Computed values

RuIr4 (I4/m)
functional: r²SCAN+rVV10
V/N: 14 A^3/atom

BaCuS2 (P4/mmm)
functional: DFT (r2SCAN)
V/N: 24 A^3/atom

Pt6Ag3AuCu4 (P1)
functional: PET-OMAD-S (machine-learned potential)
V/N: 14 A^3/atom

Pt7Zn2 (P-31m)
functional: DFT (r2SCAN)
V/N: 15 A^3/atom

Ni2Cu13 (P-1)
functional: DFT (PBEsol)
V/N: 11 A^3/atom

AgHg2InSe2S2 (Fmm2)
functional: PET-MAD-S 1.6 (machine-learned potential)
V/N: 27 A^3/atom

LaCu2 (I41/amd)
functional: PET-OMAD-S (machine-learned potential)
remark: doubtful: it relaxed to a cell whose proportions differ from the given one's by over 8%
V/N: 20 A^3/atom
measured: LaCu2 (P6/mmm): volume 20.81 Å³/atom (diffraction)

awaruite (Ni3Fe)
functional: DFT (PBEsol)
V/N: 11 A^3/atom
measured: volume 11.14 Å³/atom (diffraction)